Computed values

monoclinic sodium silver bromide (NaAg₄Br₅) [C2/m] was studied in MACE-MPA-0 (machine-learned potential), where its lowest optical phonon frequency at Γ (imaginary shown as negative) equals 31.61 1/cm.
Within DFT (LDA), trigonal Bi₃Se₂S [P3̄m1] is found to have a formation energy per atom of -0.25 eV per atom.
cubic TaZnNdPbO₆ [F4̄3m] was studied in DFT-PBE, where its ρ equals 8.779 g/cc, its ⟨d_NN⟩ equals 2.162 Å, its cell length a equals 8.067 Å and its mean distance between the lead site and the 12 closest atoms equals 2.852 Å.
Within B3LYP, orthorhombic calcium manganese oxide (Ca₃Mn₂O₇) [Cmcm] is found to have a magnetization M of 0.50 Bohr magnetons per atom.
Within GFN1-xTB (tight binding), In2GaAl3P6 [P-4m2] (-1% biaxial strain in the (110) plane) is found to have a volume per atom of 22.8 Å³/atom.
Within DFT-PBE, orthorhombic cobalt zinc telluride (CoZn₂Te₃) [Imm2] is found to have a volume per atom of 28.2 Å³/atom.
Within DFT-PBE, NaLiH2 [P4/mmm] (-2% biaxial strain in the (001) plane) is found to have a m_h* (harmonic average over directions) of 0.653 m_0, a strain energy per atom of 1.800 meV/atom and an average of the two in-plane principal stresses (tension taken as positive) of -1.435 GPa.
orthorhombic ZnHgSTe [Pmm2] (-0.8% biaxial strain in the (001) plane) was studied in DFT-PBE, where its volume per atom equals 27.8 Å³/atom.
Within DFT-r2SCAN, trigonal yttrium lutetium oxide (YLuO₃) [P3m1] (remark: doubtful: it includes the strain energy of another functional's geometry) is found to have a formation energy per atom of -3.80 eV per atom.
Within DFT-PBEsol, Zn2SnSiO6 [R3] (+0.8% biaxial strain in the (0001) plane) is found to have a cell length a of 5.118 Å, a unit cell dimension c of 13.61 Å, a ρ of 6.027 g/cc, a ⟨d_NN⟩ of 1.882 Å, a shortest O–neighbor distance in the first coordination shell of 1.792 Å and a maximum distance from O to its first-shell neighbors of 2.045 Å.
tetragonal strontium scandium zirconium oxide (SrSc₂ZrO₆) [P4/mmm] was studied in MACE-MPA-0 (machine-learned potential) (remark: without LO-TO splitting), where its top zone-centre optical mode equals 831 1/cm.
Within DFT-PBEsol, cubic intermetallic Cu₂CoGa [Fm3̄m] is found to have a magnetization M of 0.16 Bohr magnetons per atom.
rhombohedral In₂CTe [R3m] was studied in DFT-PBEsol, where its volume per atom equals 24.2 Å³/atom.
rhombohedral SnGe₂C [R3m] was studied in MACE-MPA-0 (machine-learned potential), where its volume per atom equals 19.5 Å³/atom.
Within GFN1-xTB (tight binding), 4H-Ge (+3% biaxial strain in the (10-10) plane, other dimensions held) (remark: without LO-TO splitting) is found to have a top zone-centre optical mode of 210 1/cm. In experiments on unstrained Ge (diamond, Fd-3m), the highest zone-centre phonon is 300.7 cm⁻¹ (single crystal, 298 K, Raman scattering).
trigonal lanthanum lutetium oxide (LaLuO₃) [P3̄m1] was studied in RPBE, where its m_h* (harmonic average over directions) equals 3.836 m_0.
rhombohedral Al₄P₂AsSb [R3m] was studied in MACE-MPA-0+D3(BJ) (machine-learned potential), where its polycrystalline shear modulus in the Voigt-Reuss-Hill approximation equals 34.41 GPa, its isotropic Young's modulus in the Voigt–Reuss–Hill (VRH) scheme equals 91.14 GPa, its c11 equals 139.6 GPa, its c12 equals 62.50 GPa, its c13 equals 55.84 GPa and its c33 equals 150.9 GPa.
Within RPBE, a 2D sheet of Al₃P₂N is found to have an electron affinity χ of 2.87 eV.
monoclinic Sn₄GePb₇ [Cm] was studied in WC, where its volume per atom equals 38.2 Å³/atom.
In2PAs [P-4m2] (+2% biaxial strain in the (001) plane, other dimensions held) was studied in DFT (LDA), where its strain energy per atom equals 8.378 meV/atom and its average of the two in-plane principal stresses (tension taken as positive) equals 2.518 GPa.
hexagonal Ga₂SeS [P6̄m2] (P-6m2 order with 0% unlike pairs) was studied in PBE0@PBE, where its calculated electronic band gap equals 2.54 eV.
α-quartz SiO₂ [P3₂21] was studied in PBEsol+D3(BJ)-ATM (remark: without LO-TO splitting), where its top zone-centre optical mode equals 1128 1/cm. Experiment gives SiO2 (P3221) a highest zone-centre phonon of 1157 cm⁻¹ (1.5 K, infrared reflectivity fit).
tetragonal yttrium aluminum nitride (Y₂AlN₃) [I4/mmm] was studied in DFT-PBEsol, where its formation energy per atom equals -1.45 eV per atom.
tetragonal potassium magnesium antimonide (KMgSb) [P4/nmm] (-1.5% biaxial strain in the (001) plane) was studied in PET-MAD-S 1.6 (machine-learned potential), where its volume per atom equals 31.1 Å³/atom. When unstrained KMgSb (P4/nmm) is measured, the volume is 31.65 Å³/atom (diffraction).
Within PBE+U, triclinic Cr₂SrAs₂O₈ [P1] is found to have a maximum atom-resolved spin moment of 3.740 μB.
vacancy-ordered double perovskite PtCs₂I₆ was studied in PET-MAD-S 1.6+D3(BJ) (machine-learned potential), where its volume per atom equals 40.3 Å³/atom. When it is measured, the volume is 38.59 Å³/atom (diffraction).
Within DFT-PBEsol, TiMoN2 [P-6m2] (-1% biaxial strain in the (10-10) plane) is found to have a unit cell dimension c of 5.474 Å, a ρ of 7.497 g/cc, a ⟨d_NN⟩ of 2.123 Å, a shortest Ti–neighbor distance in the first coordination shell of 2.144 Å, a maximum distance from Ti to its first-shell neighbors of 2.152 Å and a lattice strain Δd/d_0 of the (101̄0) planes of 0.591 %.
trigonal GeBi₂Ga₂Te₇ [P3m1] (at 3 GPa) was studied in r2SCAN+rVV10, where its volume per atom equals 28.1 Å³/atom.
Within DFT-PBEsol, In2AlAs2Sb [Imm2] (-1.2% biaxial strain in the (010) plane) is found to have a volume per atom of 27.9 Å³/atom.
KNbO3 [P4mm] was studied in DFT-PBE, where its calculated lowest direct bandgap equals 2.476 eV.
A sheet of Mo4SSeTe6 was studied in PBE+D3(BJ), where its cell length a equals 3.377 Å, its unit-cell parameter b equals 6.192 Å, its ⟨d_NN⟩ equals 2.624 Å and its geometric thickness (center to center of the outermost atoms) equals 10.36 Å.
rhombohedral indium aluminum antimonide (InAlSb₂) [R3m] was studied in PET-OMat-S+D3(BJ) (machine-learned potential), where its volume per atom equals 32.0 Å³/atom.